First-principles data

Compound & Symmetry & Case & Method & Remark & Result & expt. \\
\hline
Al$_2$AsP & No. 160 & - & PBE & - & average electron effective mass 0.33 m₀ & - \\
BaHf$_2$O$_6$Sr & No. 123 & - & PW91 & - & computed electronic band gap 3.76 eV & - \\
GePb$_3$Sn$_2$ & No. 156 & P = 4 GPa & PBE & - & density of states N(E) averaged over approximately E$_F$ ± 0.2 eV 0.172 states/eV per atom & - \\
MnPTe$_3$ & No. 12 & - & PBE & doubtful: it includes the strain energy of another functional's geometry & heat of formation -0.01 eV per atom & - \\
hexagonal La$_2$O$_3$ & No. 164 & +4.5% shear, axes [1$\bar{1}$00] and [11$\bar{2}$0] & PBE0@PBE & - & computed electronic band gap 6.36 eV & unstrained La2O3 (P-3m1): band gap 6.0 eV (approximate) \\
As$_2$GeMg & No. 33 & - & PW91 & - & directionally averaged hole effective mass (harmonic mean) 0.166 m₀ & - \\
GaSb & Cmcm & - & PBE & doubtful: it includes the strain energy of another functional's geometry & heat of formation 0.02 eV per atom & GaSb (F-43m): formation enthalpy -43.9 kJ/mol (298 K) \\
Au4C3 & R-3m & - & PET-OMat-S (machine-learned potential) & doubtful: it relaxed to a cell whose proportions differ from the given one's by over 8% & volume 15.6 Å³/atom & - \\
Hf$_2$InN$_5$Sc$_2$ & No. 166 & P = 12 GPa & PBE & - & density of states N(E) averaged over approximately E$_F$ ± 0.2 eV 0.048 states/eV per atom & - \\
CCTO (CaCu$_3$O$_{12}$Ti$_4$) & - & - & WC & - & largest atomic spin magnetic moment 0.000 Bohr magnetons & ordered moment 1 μB (perovskite-like, powder, for Cu, neutron diffraction) \\
GeSi$_4$Sn & No. 44 & - & r²SCAN & - & computed electronic band gap 0.47 eV & - \\
Pt2GeSi & Pmn21 & +0.75% biaxial strain in the (010) plane & PBE & doubtful: the k-mesh, or the interpolation on it, may be too coarse & density of states N(E) averaged over approximately E$_F$ ± 0.2 eV 0.254 states/eV per atom & - \\
SnMgGe2N4 & Cm & - & PBE & doubtful: the k-points may have missed a band edge, or a crossing of bands & average electron effective mass 0.56 m₀ & - \\
BSb & No. 187 & - & LDA & without LO-TO splitting & top zone-centre optical mode 734 1/cm & - \\
chalcopyrite CdGeAs2 & I-42d & - & PBE+D3(BJ) & - & heat of formation -0.04 eV per atom & formation enthalpy -64.8 kJ/mol \\
Cr$_2$HfN$_4$Ti & No. 10 & - & SevenNet-l3i5 (machine-learned potential) & - & heat of formation -1.02 eV per atom & - \\
MoNbPt$_4$W$_6$ & No. 6 & biaxial ε$_∥$ = -1%, (010) plane & SevenNet-l3i5 (machine-learned potential) & - & E$_{strain}$ 3.832 meV/atom; average in-plane normal stress (+ tensile, − compressive) -3.932 GPa & - \\
ReMoS2Se2 & - & sheet & rev-vdW-DF2 & - & density of states N(E) averaged over approximately E$_F$ ± 0.2 eV 0.514 states/eV per atom & - \\
L12 Au$_3$Ni & No. 221 & P = 6 GPa & PET-OMat-S (machine-learned potential) & - & volume 15.6 Å³/atom & - \\
SiGe11 & P3m1 & - & PBE & - & density 4.848 g/cm³; average distance from each atom to its closest neighbor 2.476 Å; cell parameter a 4.044 Å; c-axis lattice parameter 20.00 Å; ⟨d⟩ from the Si site to its 4 NNs 2.459 Å & - \\
Ba$_2$O$_6$RuZr & No. 123 & - & SevenNet-l3i5 (machine-learned potential) & - & frequency of the lowest Γ-point optical mode (negative values denote imaginary frequencies) 80.24 1/cm & - \\
CsSnI2Br & Imma & Imma order & r²SCAN & - & density 4.293 g/cm³; average distance from each atom to its closest neighbor 3.265 Å; cell parameter a 8.539 Å; lattice parameter b 12.47 Å; c-axis lattice parameter 8.507 Å & - \\
AgSTeTl & No. 1 & - & PET-OMat-S (machine-learned potential) & - & bulk modulus B$_0$ 37 GPa & - \\
CdHg2S3 & Cm & - & PBEsol0 & - & computed electronic band gap 1.46 eV & - \\
Al$_2$In$_3$N$_6$Sc & No. 157 & - & LAK & - & directionally averaged hole effective mass (harmonic mean) 0.660 m₀ & - \\
Ge$_3$N$_8$Si$_3$ & No. 146 & - & LDA & doubtful & directionally averaged hole effective mass (harmonic mean) 1.455 m₀ & - \\
In$_2$N$_5$Sc$_2$Y & No. 44 & biaxial ε$_∥$ = +1.6%, (001) plane & PBEsol & - & longest In bond length in the first coordination shell 2.391 Å; strain perpendicular to the (001) plane -0.903 % & - \\
CoMnNi$_2$ & No. 47 & uniaxial strain ε = -0.5% along [001] & PBEsol & - & longest Co bond length in the first coordination shell 2.461 Å; mean transverse strain ε$_{trans}$ 0.124 % & - \\
Mg$_5$Se$_6$Te$_2$Zn$_3$ & No. 1 & ordered P1 structure with 50% unlike-atom pairs & PET-MAD-S 1.6+D3(BJ) (machine-learned potential) & - & volume 26.1 Å³/atom & - \\
HfLiO$_6$ScZr & No. 82 & - & r²SCAN & doubtful: it includes the strain energy of another functional's geometry & heat of formation -3.35 eV per atom & - \\
AlGa$_3$O$_6$ & No. 8 & biaxial ε$_∥$ = -0.8%, (001) plane & GLLB-SC & - & computed smallest valence-to-conduction band gap at the same k-point 5.429 eV & Al0.5Ga1.5O3 (alloy, monoclinic beta, C2/m): band gap 5.15 eV (film, XPS energy loss onset) \\
face-centered cubic Ni & - & - & rSCAN & - & volume 10.5 Å³/atom & volume 10.94 Å³/atom (293 K, diffraction) \\